{"formula": "MnCl2", "sg": "#58", "xc": "a study of an altermagnet's splitting in HSE06 (with r²SCAN+U+rVV10's k-mesh correction)", "HSE06 mean altermagnetic band splitting [eV]": 0.102}
{"formula": "V3AsSe3", "sg": "#176", "xc": "r²SCAN", "largest atomic magnetic moment [μB]": 1.64, "magnetisation μ0M [T]": 0.00, "abs(P(EF)) [%]": 0.0, "energy by which FM order is favored over the best competing order [meV per magnetic atom]": -89}
{"formula": "Na5Li", "sg": "#187", "xc": "r²SCAN", "ΔEf [eV/atom]": 0.0}
{"formula": "NiTcO3", "sg": "R32", "xc": "r²SCAN+U", "average volume per atom [Å^3/atom]": 10}
{"formula": "MoOs6Si3", "sg": "#99", "xc": "r²SCAN", "crystal density [g/cm³]": 16.44, "formation energy with respect to competing phases [meV per atom]": 75, "atomization energy per atom [eV/atom]": 7.01, "density of states at the Fermi energy [per eV per atom]": 0.41}
{"formula": "Li8Sb2O9", "sg": "#2", "xc": "HSE", "calculated band gap Eg [eV]": 4.9}
{"formula": "Co3FeSe8", "sg": "R-3", "xc": "r²SCAN+rVV10", "largest atomic magnetic moment [μB]": 1.11, "magnetisation μ0M [T]": 0.18, "abs(P(EF)) [%]": 98, "energy by which FM order is favored over the best competing order [meV per magnetic atom]": 49}
{"formula": "BaAu2SnS4", "sg": "#20", "xc": "GGA-PBE", "average volume per atom [Å^3/atom]": 27}
{"formula": "Ba2CrNbO6", "sg": "Fm-3m", "xc": "r²SCAN", "magnetization M [Bohr magnetons per atom]": 0.0}
{"formula": "BaPt", "sg": "Pm-3m", "xc": "GGA-PBE", "average volume per atom [Å^3/atom]": 28, "observed": "BaPt (P63/mmc): volume 30.01 Å³/atom (293 K, diffraction)"}
{"formula": "Mn2BeAl", "sg": "Fm-3m", "xc": "r²SCAN", "largest atomic magnetic moment [μB]": 3.22, "magnetisation μ0M [T]": 1.49, "abs(P(EF)) [%]": 10, "energy by which FM order is favored over the best competing order [meV per magnetic atom]": 26}
{"formula": "ThNBr", "sg": "P4/nmm", "xc": "r²SCAN+D4", "average volume per atom [Å^3/atom]": 21}